Computed values

orthorhombic AgSCN (Pnnm, #58) by r²SCAN → cell volume per atom 20.2 Å3/atom; vs experimental value: volume = 20.16 Å³/atom (diffraction)
MoO₃ (Cc, #9) by r2SCAN+U → cell volume per atom 13.5 Å3/atom; vs experimental value: MoO3 (Pnma): volume = 12.68 Å³/atom (293 K, diffraction)